Calculated properties

RuMnO4 (Pmmm), -3% biaxial strain in the (001) plane | PBEsol | a 2.885 angstrom | unit cell dimension b 6.074 angstrom | lattice parameter c 6.397 angstrom | density 6.516 g/cm3 | mean nearest-neighbour (NN) spacing 1.862 angstrom | shortest Ru–neighbor distance in the first coordination shell 1.878 angstrom
fluorite-type SrCl2 (Fm-3m), +0.75% shear strain between [110] and [001] | PBE | mean nearest-neighbour (NN) spacing 3.042 angstrom | shortest Sr–neighbor distance in the first coordination shell 3.042 angstrom | distance from Sr to its farthest first-shell neighbor 3.058 angstrom
CdCr2S4 thiospinel, +2.25% biaxial strain in the (001) plane | PBE | V/N 20 Å³/atom; vs experiment: unstrained CdCr2S4 (Fd-3m): volume = 19.05 Å³/atom (diffraction)
VS2 (P-3m1), +2.4% biaxial strain in the (0001) plane | PBE+D3(BJ) | out-of-plane strain ε⊥ for the (0001) orientation -1.351 %
MnCd2Al (Fm-3m) | PET-OMat-S (machine-learned potential) | second-order elastic constant C11 41.34 GPa | second-order elastic constant C12 72.97 GPa | second-order elastic constant C44 24.38 GPa
CoCdSb2S2 (Pm) | SevenNet-l3i5 (machine-learned potential) | V/N 21 Å³/atom
PbCd2S3 (Cc), Cc order | mBJ (remark: doubtful) | reciprocal of the direction-averaged inverse hole effective mass 1.326 m0
SnGe (I-4m2) | PBEsol | V/N 23 Å³/atom
Ga2Si2O7 (Fd-3m), at 6 GPa | PBE | calculated energy gap 1.8 eV
ScInSiGeO7 (P1) | revPBE | calculated direct gap Eg,dir 3.536 eV
AlInGa2O6 (P-3m1) | PBEsol | average electron effective mass 0.23 m0
HfZr4N5 (R-3m) | PET-MAD-S 1.6 (machine-learned potential) | formation energy from the elements -2.0 eV atom⁻¹
YNb3C3 (P-6m2), -1.5% biaxial strain in the (0001) plane | PBE | DOS within ~0.2 eV of EF 0.608 states/eV per atom | E_strained − E_unstrained 6.818 meV/atom | average of the two in-plane principal stresses (tension taken as positive) -4.750 GPa
MgGeZnO3 (P3m1) | SevenNet-0 (machine-learned potential) | formation energy from the elements -1.6 eV atom⁻¹
SiGe (Pmma) | GFN1-xTB (tight binding) | energy relative to the I212121 ordering 1.116 meV/atom
Sn2Si3C4Ge (R3m), +1% biaxial strain in the (0001) plane | r2SCAN | DOS within ~0.2 eV of EF 0.080 states/eV per atom
HgSnNP (P-6m2) | rev-vdW-DF2 | DOS within ~0.2 eV of EF 0.720 states/eV per atom | average Fermi velocity 3.583 10⁵ m/s
Mg3ZnGe2O8 (R-3m), on the lattice of Mg3ZnSi2O8 | PBEsol | mean nearest-neighbour (NN) spacing 1.842 angstrom | Ge-site bond length averaged over the 4 nearest neighbours 1.772 angstrom
Pb3Se2Te (C2/c), -1.6% biaxial strain in the (100) plane | PBE | calculated energy gap 0.3 eV
Pb2TiSnO6 (P4/mmm) | PBEsol | density 8.799 g/cm3 | mean nearest-neighbour (NN) spacing 2.132 angstrom | a 4.006 angstrom | lattice parameter c 7.962 angstrom | Pb-site bond length averaged over the 12 nearest neighbours 2.827 angstrom
LaB6 (Pm-3m), +1.5% shear strain between [110] and [001] | PBEsol | DOS within ~0.2 eV of EF 0.136 states/eV per atom
gamma-TiAl (P4/mmm), on the lattice of TiGa | WC | lowest zone-centre optic mode frequency (negative when imaginary) 290.7 cm^-1
Li2BiNbO6 (R3), +1.5% uniaxial strain along [0001] | HSE06@PBE | calculated energy gap 3.0 eV
LaLuO3 (P3m1) | PBEsol | reciprocal of the direction-averaged inverse hole effective mass 1.139 m0